trigonal TiMo₃S₆Te₂ (P3m1, no. 156), (0001) plane strained biaxially by +3% by r²SCAN+D3(BJ) => wavenumber of the lowest-lying optical phonon at the Brillouin zone centre (negative if imaginary) 17.02 1/cm
antiperovskite Sr₃SnO, (001) plane strained biaxially by +1.2% by r²SCAN+SOC => strain energy E_s 2.536 meV atom⁻¹, average in-plane stress (σ_xx + σ_yy)/2 (tensile > 0) 1.215 GPa
tetragonal lithium aluminum telluride (I4/mcm, no. 140) by DFT (r2SCAN) (remark: doubtful) => hole conductivity effective mass (directional harmonic mean) 0.583 m_e
orthorhombic Ba-Zn compound Ba₂Zn (Amm2, no. 38) by DFT (r2SCAN) => V/N 46.8 A^3/atom
rhombohedral Rb₄ZnP₂ (rubidium zinc phosphide) (R3̄m, no. 166) by MACE-MPA-0 (machine-learned potential) => Hill-averaged shear modulus G_H 6.38 GPa, isotropic Young's modulus in the Voigt–Reuss–Hill (VRH) scheme 16.81 GPa, elastic stiffness constant C11 25.58 GPa, elastic stiffness constant C12 10.73 GPa, elastic stiffness constant C13 7.46 GPa, elastic stiffness constant C33 36.63 GPa
tetragonal AgHg₂InS₄ (silver mercury indium sulfide) (I4̄2m, no. 121) by hybrid DFT (HSE06) => computed band-gap energy 0.90 eV
TiIrCdAl (F-43m) by SCAN => computed band-gap energy 0.42 eV
tetragonal Ba₂VO₄ (barium vanadium oxide) (I4/mmm, no. 139), ε_biax = +3% in the (100) plane, all other strains zero by DFT (r2SCAN) => computed band-gap energy 0.26 eV
rhombohedral Sr-Au-Ga compound SrAu₂Ga (R3̄m, no. 166) by HISS => D(E) averaged from about 0.2 eV below to about 0.2 eV above E_F 0.326 states/eV per atom, ⟨v_F⟩ 10.25 10⁵ m/s, Hill-averaged shear modulus G_H 25.06 GPa, isotropic Young's modulus in the Voigt–Reuss–Hill (VRH) scheme 65.80 GPa, Poisson's ratio (Voigt–Reuss–Hill average) 0.313, aggregate compressional wave velocity V_P 3.111 km/s
tetragonal K₂Li₂SSe (P4mm, no. 99) by vdW-DF-cx => V/N 23.0 A^3/atom
tetragonal Ca₃GaN₃ (calcium gallium nitride) (P4/mmm, no. 123) by DFT-PBEsol => V/N 15.8 A^3/atom
hexagonal Ti-Zn compound Ti₂Zn (P6₃/mmc, no. 194) by HISS (remark: doubtful: a missing or small moment may come from starting with too little spin, or none; without LO-TO splitting) => maximum zone-center phonon frequency (no LO-TO splitting) 281 1/cm
monoclinic Bi₂S₂Te (C2/m, no. 12), -0.75% axial strain in the [100] direction by HSE06+D3(BJ) => wavenumber of the lowest-lying optical phonon at the Brillouin zone centre (negative if imaginary) 48.21 1/cm
2H-WS2 (P63/mmc), +2% uniaxial strain along [11-20] by rev-vdW-DF2 => computed min. direct gap 1.702 eV; vs experiment: unstrained WS2 (P63/mmc): smallest direct gap = 1.97 eV (spectroscopic ellipsometry)
tetragonal beryllium telluride (P4₂/mnm, no. 136), +1% axial strain in the [110] direction by HISS+SOC => computed min. direct gap 2.902 eV; vs experiment: unstrained BeTe (F-43m): smallest direct gap = 4.2 eV
monoclinic Hg₂PCl₂ (C2/m, no. 12) by r²SCAN+rVV10 (remark: doubtful: it includes the strain energy of another functional's geometry) => formation energy per atom -0.60 eV per atom